According to MS2, hcp Li [P63/mmc] has a volume per atom of 20.0 Å³ per atom. In experiments on it, the volume is 21.34 Å³/atom (78 K, diffraction).